First-principles data

Formula & Symmetry & System & Functional & Atomic volume [Å^3/atom] & lab value \\
\hline
B11 TiAu & No. 129 & -0.8% strain applied along the [001] axis & PBEsol & 16.4 & unstrained TiAu (Pm-3m): volume 17.23 Å³/atom (diffraction) \\
Sc2AsS & R-3m & - & MACE-MPA-0 (machine-learned potential) & 19.2 & - \\
LaO$_{2}$ & No. 141 & - & SevenNet-l3i5 (machine-learned potential) & 21.4 & - \\
Ga$_{2}$AlSb$_{2}$P & No. 44 & - & PET-MAD-S 1.6 (machine-learned potential) & 25.8 & - \\
Zr$_{6}$RuSi$_{2}$ & No. 189 & - & HSE06 & 19.5 & - \\
NaInSe$_{2}$ & No. 122 & - & HSE06 & 30.7 & NaInSe2 (R-3m): volume 23.79 Å³/atom (diffraction) \\
C$_{3}$I$_{3}$As$_{3}$ & No. 167 & P = 3 GPa & PET-OMat-S+D3(BJ) (machine-learned potential) & 24.1 & - \\
Sr$_{2}$CoGe & No. 160 & +2% strain applied along the [0001] axis & PBEsol+SOC & 30.3 & - \\
MgZnCo4S8 & F-43m & -3% biaxial strain in the (111) plane & CHGNet 0.3.0 (machine-learned potential) & 15.9 & - \\
ordered Mg$_{0.4}$Hg$_{0.4}$Zn$_{0.2}$Te & No. 119 & - & PBEsol & 32.8 & - \\
TaHf2S2Se4 & Cm & - & HSE06+D3(BJ) & 21.5 & - \\
YScPt2 & P4/mmm & - & r²SCAN & 19.4 & - \\
CsPF4 & C2 & - & r²SCAN & 20.6 & - \\
CrSiTe3 & R-3 & - & r²SCAN+rVV10 & 28.0 & - \\
Cr$_{6}$FeCoB$_{4}$ & No. 38 & (001) in-plane biaxial strain of +1.6% & PBEsol & 9.1 & - \\
ordered Mg$_{0.25}$Hg$_{0.75}$S$_{0.5}$Se$_{0.5}$ & No. 160 & (0001) in-plane biaxial strain of -2% & r²SCAN & 26.4 & - \\
Ge$_{7}$STe$_{6}$ & No. 166 & - & r²SCAN & 25.5 & - \\
Nb$_{2}$HfTaC$_{2}$N$_{2}$ & No. 12 & - & SevenNet-0 (machine-learned potential) & 11.4 & - \\
La2Ir3CuGa4 & P-4m2 & - & PBEsol & 18.4 & - \\
ordered Hf$_{0.5}$Ti$_{0.5}$Zr$_{2}$Si$_{2}$ & No. 83 & (001) in-plane biaxial strain of -1% & HSE03 & 17.8 & - \\
CoCN$_{2}$ (cobalt cyanamide) & No. 194 & - & LDA & 8.3 & - \\
Sr4MgZn3Ge4 & Imm2 & - & r²SCAN & 25.2 & - \\
Be$_{2}$Zn$_{3}$S$_{5}$ & No. 160 & -1.2% strain applied along the [0001] axis & PET-OMAD-S+D3(BJ) (machine-learned potential) & 16.6 & - \\
InGa4AlSb6 & Pmm2 & - & PBEsol & 29.7 & - \\
Ti$_{3}$Sb & No. 63 & - & PET-OMat-S (machine-learned potential) & 17.8 & Ti3Sb (Pm-3n): volume 17.76 Å³/atom (diffraction) \\
PbZnSSe & R3m & at 1 GPa & r²SCAN+rVV10 & 26.6 & - \\
Mn (elemental manganese) & No. 194 & P = 5 GPa & r²SCAN & 10.3 & Mn (I-43m) at ambient pressure: volume 12.21 Å³/atom (298 K, diffraction) \\
FrKNaSb & P-3m1 & - & B1WC & 41.7 & - \\
HfPd$_{2}$In & No. 123 & -1.5% strain applied along the [100] axis & MS-PBEl & 17.9 & - \\
δ-oxovanadium(V) phosphate & - & +2% strain applied along the [001] axis & PET-MAD-S 1.6 (machine-learned potential) & 13.0 & unstrained VPO5 (Pnma): volume 11.87 Å³/atom (diffraction) \\
Pt$_{3}$Si & No. 12 & (001) in-plane biaxial strain of -0.75% & PBEsol & 14.5 & - \\
CClN & No. 59 & - & rVV10 & 18.9 & volume 21.63 Å³/atom (diffraction) \\